Computed values

Ag12Zn11In12WSe36 [Cm] | r²SCAN+rVV10 | largest atomic moment 0.18 μB | magnetisation 0.00 T | size of the spin polarisation at Fermi level 78 % | lead of parallel spins over the best other order 9 meV per magnetic atom
trigonal Al2Ge2La [P-3m1] | r²SCAN+rVV10 | formation energy -0.55 eV/atom
hexagonal LaPt4Zn6 [P-6m2], (11-22) facet | DFT-r2SCAN | surface energy 1.26 J/m2
trigonal manganous iodide (MnI2) [P-3m1] | r²SCAN+rVV10 | shear modulus 11 GPa | Young's modulus 27 GPa
TbDyC4 [C2/m] | DFT-r2SCAN | bulk modulus 124 GPa
monoclinic NiO7P2Zn [P2_1/c] | r²SCAN+U | bulk modulus 131 GPa
D019 Co3Pt | DFT-r2SCAN | shear modulus 97 GPa | Young's modulus 255 GPa
spinel cadmium iron oxide | r²SCAN+U | shear modulus 51 GPa | Young's modulus 139 GPa
tetragonal AlCaO4Sm [I4mm] | DFT-HSE06 (remark: 4f levels left out) | theoretical least direct gap 5.38 eV
monoclinic F8LiO24S8Tl7 [Cm] | DFT-HSE06 | net magnetic moment 0.00 μB/atom
HfBi2 [P-3m1], (0001) surface | r²SCAN+D4 | work function 4.27 eV
Ba16PrAg8Sc7O32 [I4/mmm], (211) surface | DFT-r2SCAN | surface energy 0.89 J/m2
hexagonal AlCOSc [P6_3mc], (11-20) facet | band alignment in G0W0 (on r²SCAN's bands) | ionisation energy by G0W0 4.98 eV | electron affinity by G0W0 2.42 eV
rhombohedral O2RbY [R-3m] | DFT-HSE06 | theoretical least direct gap 5.34 eV
monoclinic strontium magnesium diphosphate (SrMgP2O7) [P2_1/c] | DFT-HSE06 | volume 12.9 Å³/atom; vs measured: volume = 12.72 Å³/atom (293 K, diffraction)
monoclinic N2O2S2Se [C2/c] | DD-r²SCANH with spin-orbit coupling | excess of the least direct gap over the band gap by DD-r2SCANH 0.02 eV